W2ZrO8 (space group P-3m1) by r²SCAN+D3(BJ) -> average volume per atom 16.0 Å³/atom; vs measured: W2ZrO8 (P213): volume 17.44 Å³/atom (diffraction)
Mg3S2Se (space group Cm) by hybrid DFT (HSE06) -> average volume per atom 23.8 Å³/atom